DFT results

Crystal & Symmetry & lab value & Theory & Result \\
\hline
monoclinic Ag₃CuF₆ & No. 14 & - & r2SCAN+U & largest spin moment within a sphere 0.79 μB; mean spin splitting in the top 1 eV of filled states 0.011 eV; mean spin splitting in the bottom 1 eV of empty states 0.061 eV; best other order less best altermagnet 4.7 meV per magnetic atom \\
monoclinic Sr₂V₂O₇ & No. 12 & Sr2V2O7 (P-1): band gap = 2.97 eV (powder, UV-visible absorption edge) & HSE06 & computed band gap 4.9 eV \\
monoclinic Hg₃Tl₄S₂ & No. 12 & - & r2SCAN+rVV10 & states at the Fermi level 0.11 per eV per atom \\
monoclinic K₂CaNpSe₄ & No. 10 & - & r2SCAN+rVV10 & electron density of states mass 5.2 m_e; effective density of conduction states at 300 K 3e+20 per cm³; distance to the next conduction band of its spin 0.00 eV; distance to the conduction bottom of the other spin 0.85 eV; hole mass 1.4 m_e; hole density of states mass 1.3 m_e \\
VF4 & Cmmm & VF4 (hexagonal): density = 3150 kg/m³ & r2SCAN+U+rVV10 & shear modulus 14.7 GPa; Young's modulus 37.6 GPa; Poisson ratio 0.28; density 3.43 g/cm³; hydrostatic bulk modulus 18.7 GPa; universal anisotropy index 11 \\
rhombohedral ErMo₆Se₈ & No. 148 & - & r2SCAN & absorption of a small sphere in water (400 to 700 nm) 7.0 μm²/μm³; absorption of a small sphere in water (700 to 1350 nm) 1.4 μm²/μm³ \\
Cs3TlMn2Cl9 & P-3m1 & - & r2SCAN+U+rVV10 & field gradient Vzz (Tl) -2.09 ×10²¹ V/m²; field gradient's asymmetry (Tl) 0.00; field gradient Vzz (Mn) 0.14 ×10²¹ V/m²; field gradient's asymmetry (Mn) 0.00; quadrupole coupling size (Mn) 1.13 MHz; highest NQR line (Mn) 0.340 MHz \\
monoclinic CsNiPaTe₃ & No. 11 & - & r2SCAN+rVV10 & states at Fermi level with spin-orbit coupling 0.51 per eV per atom \\
monoclinic HfGa₄Al & No. 11 & - & r2SCAN & mean Bader basin volume (Hf) 15.7 Å³; mean Bader basin volume (Ga) 18.6 Å³; mean Bader basin volume (Al) 13.9 Å³ \\
AuAl5Te8 & P-42m & - & r2SCAN+rVV10 & hole mass (in the ab plane) 0.52 m_e; hole mass (along c) 11 m_e \\
monoclinic ZnVF₅ & No. 15 & - & HSE06 & computed least direct gap 3.75 eV \\
Rb2Y2USe6 & C2/m & - & r2SCAN+rVV10 & net moment 0.0 μB/atom \\